Simulation summary

Task: estimate the r2SCAN+D4 result for GdPt (Pnma).
Answer: spin contribution to the Gd magnetic moment 7.08 μ_B

Task: estimate the PBE+D3 result for BaAg2SnS4 (I222).
Answer: computed direct gap E<sub>g</sub>^dir 0.84 eV

As measured, RhSb3 (Im-3) has a = 9.232 Å (skutterudite, 298 K).
Q: What does optB88-vdW give for rhodium triantimonide (Im-3, no. 204)?
A: The unit-cell edge length a is 9.389 Å.

Experimentally, Na2W2O7 (Cmce) has a = 7.216, b = 11.899, c = 14.716 Å (diffraction, on the paper's own axes).
Q: What does B3LYP give for Na2W2O7 (Cmce)?
A: The unit-cell edge length a is 7.258 Å, the lattice parameter b is 12.055 Å and the c is 15.061 Å.

Experiment gives BaZrS3 (Pnma) a band gap of 1.81 eV (distorted perovskite, ceramic, 300 K, photoluminescence).
Task: estimate the G₀W₀@r2SCAN result for orthorhombic perovskite barium zirconium sulfide (lattice parameters and atomic positions from r2SCAN+rVV10).
Answer: computed E<sub>gap</sub> 2.07 eV

Task: estimate the r²SCAN result for LuCo3B2 (P6/mmm).
Answer: v<sub>L</sub> 6.46 km/s

Experimentally, NiNb2O6 (Pbcn) has a volume of 11.16 Å³/atom (diffraction).
Q: What does vdW-DF3-opt2 give for columbite nickel niobate?
A: The mean atomic volume is 11.1 Å³ per atom.

As measured, Ti5Si3 (P63/mcm) has a volume of 15.57 Å³/atom (diffraction).
Q: What does GGA-PBE give for Mn5Si3-type pentatitanium trisilicide?
A: The mean atomic volume is 15.5 Å³ per atom.

In the lab, NaInSe2 (R-3m) shows a volume of 23.79 Å³/atom (diffraction).
Q: What does vdW-DF2 give for NaInSe<sub>2</sub> (R-3m, no. 166)?
A: The mean atomic volume is 26.7 Å³ per atom.

Q: What does optB88-vdW give for Na<sub>2</sub>Ti<sub>2</sub>As<sub>2</sub>O (I4/mmm, no. 139)?
A: The net magnetization is 0.00 μ_B/atom.

Q: What does PBE+D3 give for HfAu<sub>2</sub> (I4/mmm, no. 139)?
A: The enthalpy of formation is -0.58 eV atom⁻¹.

Q: What does GGA-PBE give for Mg<sub>7</sub>Si<sub>4</sub>O<sub>14</sub>(OH)<sub>2</sub> (C2, no. 5)?
A: The unit-cell edge length a is 10.332 Å, the lattice parameter b is 11.735 Å, the c is 5.727 Å and the angle between the a and c axes is 126.46 deg.

Task: estimate the PBE0 result for BaNd<sub>2</sub>CuO<sub>5</sub> (P4/mbm, no. 127) (remark: 4f levels left out).
Answer: computed direct gap E<sub>g</sub>^dir 4.63 eV

Experimentally, CuI (F-43m) has a band gap of 2.95 eV (298 K).
Q: What does B3LYP give for γ-copper(I) iodide (F-43m, no. 216)?
A: The computed direct gap E<sub>g</sub>^dir is 2.74 eV.

Q: What does GGA-PBEsol give for corundum-type titanium(III) oxide (R-3c, no. 167)?
A: The spin contribution to the Ti magnetic moment is 0.00 μ_B.

Q: What does revPBE give for Heusler Ru2MnGa (Fm-3m)?
A: The mean atomic volume is 13.6 Å³ per atom.